Simulation summary

formula  symmetry  case  functional  remark  result  observed
(110) tetragonal Rh2ZnGe surface  P4/mmm  6.4 Å thick film  LDA  -  work function 5.0 eV  -
epsilon-indium monoselenide  P-6m2  -  DD-PBE0  -  calculated widest gap near the Fermi level 1.161 eV; calculated gap between filled and empty levels 1.161 eV  band gap 1.31 eV (4 K, near-band-edge photoluminescence peak)
La2Cu3Ga6  P-62m  (10-10) surface, 13.1 Å film  HISS  doubtful: it includes the strain energy of another functional's geometry  surface energy 1.2 J/m2  -
(100) tetragonal AgCuAl surface  I4mm  7.8 Å thick film  LDA  -  calculated band gap 0.0 eV  -
rhombohedral CaB2GeO6  R-3  -  HSE  -  calculated widest gap near the Fermi level 6.716 eV; calculated gap between filled and empty levels 6.716 eV  -
(100) tetragonal CaTi2Ir2 surface  I4/mmm  8.4 Å thick film  BLYP  -  density of states within about 0.2 eV of the Fermi level 1.027 states/eV per atom  -
Pt2SSe3  -  nanosheet  LDA  doubtful  electron affinity 4.8 eV  -
hexagonal SrPtCu4  P-6m2  Na dopant on a Sr site (NaSr), 1/6 substitution  GGA-PBEsol  -  density of states within about 0.4 eV of the Fermi level 0.279 states/eV per atom  -
(10-11) rhombohedral Ag5Al2 surface  R-3m  12.5 Å thick film  N12  -  work function 4.0 eV  -
tetragonal Y2Pd5Si2  P4/mmm  As dopant on a Si site (AsSi), 1/8 substitution  r²SCAN  -  substitution energy 0.1 eV  -
SrNbIr  P4/nmm  (100) surface, 4.5 Å film  r²SCAN  -  density of states within about 0.2 eV of the Fermi level 1.250 states/eV per atom  -
MoAl5  R-3c  Zn substituting for Mo, 1 in 8  MS-PBEl  -  density of states within about 0.4 eV of the Fermi level 0.315 states/eV per atom  -
monoclinic Na2Li2IrO4  C2/m  -  MACE-MPA-0 (machine-learned potential)  -  volume 12 Å³/atom  -
(100) orthorhombic Hf2MoPtSi2 surface  Pmn2_1  11.1 Å thick film  r²SCAN  -  calculated band gap 0.0 eV  -
(010) monoclinic MgCdSSe surface  Cm  4.2 Å thick film  HSE  -  surface energy 0.3 J/m2  -
Fe4CoSi  -  (101) thin film, thickness: approx. 11 Å, indexing: ordered cell, substitution: Ni for outermost Fe  AM05  -  calculated band gap 0.0 eV  -
tetragonal HfNbIn  I4mm  neutral In monovacancy (VIn), 27 atoms/cell  GGA-PBEsol  -  density of states within about 0.4 eV of the Fermi level 0.895 states/eV per atom  -
tetragonal Fe5Si3  I4/mcm  Ge dopant on a Si site (GeSi) (next to 8 Fe and 2 Si), 1/12 substitution  r²SCAN  -  density of states within about 0.4 eV of the Fermi level 0.536 states/eV per atom; spin polarisation near the Fermi level -55.23 %; net spin moment of the cell 38.83 μB; largest spin moment on one atom 2.203 μB  -
monoclinic VTeI  P2_1/m  -  rev-vdW-DF2  -  largest spin moment on one atom 1.974 μB  -
orthorhombic ZrGe3  Cmcm  -  PBEsol+D3(BJ)  -  calculated band gap 0.0 eV  -
monoclinic BaSrCa4P4  C2/m  -  r²SCAN  -  calculated band gap 1.9 eV  -
monoclinic Ca2Ni2Ge  C2/c  -  GGA-PBEsol  -  lowest optical phonon at the zone centre (negative if imaginary) 103.6 cm⁻¹  -
(100) tetragonal ZrTaSi surface  P4/nmm  3.8 Å thick film  HISS  doubtful: it includes the strain energy of another functional's geometry  surface energy 2.6 J/m2  -
monoclinic Hf2TiInC  P2/m  Pb dopant on an In site (PbIn), 1/6 substitution  PET-OMat-S (machine-learned potential)  -  substitution energy 0.7 eV  -
Ag2AlBO4  I-4  (100) surface, 7.2 Å film  optPBE-vdW  -  ionization potential 5.8 eV  -
SrCuInSe3  P21/m  (010) surface, 10.1 Å film  HISS+SOC  doubtful: it includes the strain energy of another functional's geometry  surface energy 0.4 J/m2  -
tetragonal IrPt  P4/nmm  neutral Pt monovacancy (VPt), 32-atom host supercell, Pt-rich regime  r²SCAN+D3(BJ)-ATM+SOC  doubtful: it includes the strain energy of another functional's geometry  formation energy 1.3 eV  -
(11-20) hexagonal HfTe surface  P-6m2  9.2 Å thick film  GGA-PBEsol  -  surface energy 1.2 J/m2  -
Ta3WSe8  -  neutral Ta vacancy (site 1 of 3) in a sheet, 36-atom cell  GGA-PBEsol  -  density of states within about 0.4 eV of the Fermi level 0.495 states/eV per atom  -
tetragonal Rh2PtIn  I4/mmm  neutral In on the Pt site (InPt), 32 atoms/cell  WC  -  density of states within about 0.4 eV of the Fermi level 0.980 states/eV per atom  -
In6AsSb5  P4mm  neutral In vacancy (next to 2 In and 4 Sb), 24-atom cell  LDA  -  density of states within about 0.4 eV of the Fermi level 0.414 states/eV per atom  -
(100) tetragonal BaPdInSn2 surface  I4mm  7.3 Å thick film  GGA-PBEsol  -  work function 3.7 eV  -